Computed values

Zn2O(CN2) (P-4m2) was studied in r²SCAN+rVV10, where its computed energy gap equals 1.94 eV. Within HSE, CoMoN2 (P6_3/mmc, No. 194) is found to have a computed energy gap of 1.02 eV. delafossite copper scandium oxide (R-3m, No. 166) was studied in HSE, where its computed energy gap equals 3.60 eV. Experiment gives CuScO2 (R-3m) an optical gap of 3.88 eV (3-layer polytype, powder, UV-vis absorption spectra). InP5Zn4 (P-3m1, No. 164) was studied in r²SCAN+rVV10, where its computed energy gap equals 0.00 eV. NdCrS3 (Pnma) was studied in r²SCAN (remark: 4f levels left out), where its computed energy gap equals 0.61 eV. O-form diphosphorus pentoxide was studied in GW (G0W0 from r²SCAN), where its computed energy gap equals 9.82 eV. In experiments on P2O5 (amorphous), the optical gap is 8.6 eV (UV absorption edge). InPt4Sc3 (Pmma, No. 51) was studied in r²SCAN, where its computed energy gap equals 0.00 eV. Within r²SCAN, Al2C (P-3, No. 147) is found to have a computed energy gap of 0.00 eV. F6NS2Sb (C2/m, No. 12) was studied in HSE, where its computed energy gap equals 3.43 eV. Within HSE, B2Ge2O7 (C2, No. 5) is found to have a computed energy gap of 6.35 eV. Within HSEsol, Al20Cu3Sb21 (P3, No. 143) is found to have a computed energy gap of 1.27 eV. Within HSEsol, BeC2CaO6 (C2, No. 5) is found to have a computed energy gap of 7.21 eV. F2Mg2O (R-3m, No. 166) was studied in HSE, where its computed energy gap equals 7.06 eV. ScGe (Cmcm) was studied in r²SCAN, where its computed energy gap equals 0.00 eV. CdAlSbSe (Pca21) was studied in HSE, where its computed energy gap equals 1.78 eV. Cs2SnZn (P3_121, No. 152) was studied in HSE, where its computed energy gap equals 0.85 eV. Within r²SCAN+rVV10, Ge3S5 (C222_1, No. 20) is found to have a computed energy gap of 1.51 eV. Within r²SCAN, Cr2GeMn (I-4m2, No. 119) is found to have a computed energy gap of 0.00 eV. Cs2O7SrTe2 (P3m1, No. 156) was studied in r²SCAN, where its computed energy gap equals 3.33 eV. CrO5SiY (C2/c, No. 15) was studied in r²SCAN, where its computed energy gap equals 2.53 eV. Within r²SCAN, B4Pt3Rh3Y2 (P6/mmm, No. 191) is found to have a computed energy gap of 0.00 eV. Mn3SiTi2 (P6_3/mmc, No. 194) was studied in GGA-PBEsol, where its computed energy gap equals 0.00 eV. NbO(PO4) (P4/n) was studied in HSE, where its computed energy gap equals 4.97 eV. Within HSE, Cs2MnTe2 (Ibam, No. 72) is found to have a computed energy gap of 3.16 eV. boron trioxide (B2O3) (Pbcn, No. 60) was studied in HSE, where its computed energy gap equals 10.59 eV. In experiments on B2O3 (phase not stated), the band gap is 9.0 eV. Mo2CoAs3 (P-6m2) was studied in r²SCAN+rVV10, where its computed energy gap equals 0.00 eV. Within HSE, CaNNa21O37Zr12 (Cm, No. 8) is found to have a computed energy gap of 4.34 eV. ScSiH (Cmcm) was studied in r²SCAN, where its computed energy gap equals 0.00 eV. Within r²SCAN, clinoenstatite (MgSiO3) (P21/c) is found to have a computed energy gap of 5.64 eV. Measurements on MgSiO3 (enstatite, Pbca) find a band gap of 8.8 eV (300 K, normal-incidence specular reflectance). Within HSE, Ag3As2K3 (R-3m, No. 166) is found to have a computed energy gap of 1.64 eV. Pd13Te2 (P-1, No. 2) was studied in r²SCAN, where its computed energy gap equals 0.00 eV. Within HSE, Ga2GeO5 (Pnnm, No. 58) is found to have a computed energy gap of 4.48 eV.